Calculated properties

Bi6TeO12 (space group R-3) | MS2 | energy of formation: -1.3 eV per atom
Sr5PbTe6 (space group P-31m) | DFT-r2SCAN | energy of formation: -1.7 eV per atom
MnZn4Sn (space group R3m, no. 160) | BEEF-vdW (remark: doubtful: it includes the strain energy of another functional's geometry) | energy of formation: 0.2 eV per atom
Mn2Fe3Co3 (space group R-3m, no. 166) | DFT-PBEsol (remark: doubtful) | energy of formation: 0.0 eV per atom
Fe2Co3PtNi2 (space group Pmm2, no. 25) | DFT (LDA) (remark: doubtful: it includes the strain energy of another functional's geometry) | energy of formation: 0.0 eV per atom
MgCd3O4 (space group Cmmm, no. 65), Immm ordered phase | N12 | energy of formation: -1.3 eV per atom
La3CuSnSe7 (space group P63) | AM05 (remark: doubtful: it includes the strain energy of another functional's geometry) | energy of formation: -1.4 eV per atom
TaNbRe4Mo2 (space group P-4m2, no. 115) | AM05 (remark: doubtful: it includes the strain energy of another functional's geometry) | energy of formation: 0.0 eV per atom
PbCdSnTe3 (space group Imm2, no. 44) | DFT-HSE06 (remark: doubtful: it includes the strain energy of another functional's geometry) | energy of formation: -0.4 eV per atom
ScInS2 (space group R3m, no. 160) | PET-OMAD-S (machine-learned potential) | energy of formation: -1.3 eV per atom
MnCo2Al (space group P4/mmm, no. 123) | OFR2 (remark: doubtful: it includes the strain energy of another functional's geometry) | energy of formation: -0.4 eV per atom [experiment: MnCo2Al (alloy, Pm-3m): formation enthalpy -110.4 kJ/mol (298 K, high-temperature direct synthesis calorimetry)]
Hf3MoC3N (space group Amm2, no. 38) | DFT (LDA) (remark: doubtful: it includes the strain energy of another functional's geometry) | energy of formation: -1.1 eV per atom
Ru2CuAl6 (space group C2/m, no. 12), C2/m ordered phase | rev-vdW-DF2 (remark: doubtful: it includes the strain energy of another functional's geometry) | energy of formation: -0.3 eV per atom
PbPtO4 (space group I41md, no. 109) | DFT (LDA) (remark: doubtful: it includes the strain energy of another functional's geometry) | energy of formation: -1.0 eV per atom
Ca2Ga6SiGe (space group Amm2, no. 38) | optB88-vdW (remark: doubtful: it includes the strain energy of another functional's geometry) | energy of formation: -0.3 eV per atom
Ag7Au2 (space group I4/mmm) | DFT (LDA) (remark: doubtful: it includes the strain energy of another functional's geometry) | energy of formation: 0.0 eV per atom
RuN3O3Br (space group P63mc, no. 186) | rVV10 | energy of formation: -0.2 eV per atom
RbLa2TlSe4 (space group P-6m2) | DFT-HSE06 | energy of formation: -1.8 eV per atom
C4H6N4O3Te2 (space group P-1) | r2SCAN+D4 | energy of formation: -0.1 eV per atom
MnAg3 (space group Pm-3m, no. 221) | DFT-PBEsol (remark: not the ground state) | energy of formation: 0.2 eV per atom
Sr4TaVN2O6 (space group Amm2) | DFT-r2SCAN | energy of formation: -2.7 eV per atom
Ca2Al2Te5 (space group P-3m1, no. 164) | HSE06+D3(BJ) (remark: doubtful: it includes the strain energy of another functional's geometry) | energy of formation: -1.0 eV per atom
Na2AlBSe4 (space group I-4, no. 82) | DFT-r2SCAN | energy of formation: -0.9 eV per atom
NpRu2Si2 (space group I4/mmm, no. 139) | MACE-MPA-0 (machine-learned potential) | energy of formation: -0.6 eV per atom